First-principles data

According to r2SCAN+rVV10, Rb3Sc2HfTe6 [No. 12] has a plasma frequency ω_p of 1.88 eV, a r.m.s. Fermi speed of 3.12 ×10⁵ m/s, a ρλ of 45.9 ×10⁻¹⁶ Ω m², an ω_p,min of 0.91 eV, a largest principal plasma frequency of 2.23 eV and a product of bulk resistivity and mean free path (ρ_0λ) along the optimal axis of 33.6 ×10⁻¹⁶ Ω m².

At the r2SCAN meta-GGA level, orthorhombic perovskite NaZnF3 shows a G-modulus of 35.0 GPa, a tensile modulus of 91.6 GPa, a Poisson's ratio (μ) of 0.31, a density of 4.18 g/cm^3, a bulk modulus B of 78.5 GPa and a universal anisotropy of 0.12. In the lab, it shows a bulk modulus of 64.98 GPa (powder, synchrotron X-ray diffraction in a diamond anvil cell).

At the r2SCAN meta-GGA level, TmZn2 [No. 74] shows a real part of the relative permittivity at 633 nm of -8.0 and an Im(ε) at 633 nm of 12.

According to r2SCAN+rVV10, Bi6MnTe10 [No. 166] has an energy above hull (E_hull) of 4 meV/atom, a cohesive energy per atom of 2.87 eV/atom, a density of 7.49 g/cm^3 and a ΔH_f (incl. SOC) of -0.229 eV/atom.

At the r2SCAN shifted to the HSE06 gap level, Cs2RbPaF8 [No. 119] shows a refractive index n (λ → ∞) of 1.50, a high-frequency dielectric constant of 2.24, a n(589 nm) of 1.51, a static electronic birefringence of 0.000, a double refraction for 589 nm light of 0.000 and a constringence of 65.

At the r2SCAN meta-GGA level, Sc2GeAs [No. 166] shows a real part of the relative permittivity at 633 nm of 0.61 and an Im(ε) at 633 nm of 11.

According to r2SCAN meta-GGA, CaHfZn [P4/nmm] (remark: metallic, and in good metals electrons carry most of the heat) has a bulk-to-shear modulus ratio of 1.99, a speed of longitudinal sound waves of 3.67 km/s, a transverse elastic wave velocity v_t of 2.01 km/s, an average sound velocity of 2.25 km/s, a Debye temperature θ_D of 232 K and a lower limit of lattice thermal conductivity of 0.51 W m-1 K-1.

At the r2SCAN meta-GGA level, Mo3PtCuN [No. 198] shows an incompressibility of 293 GPa.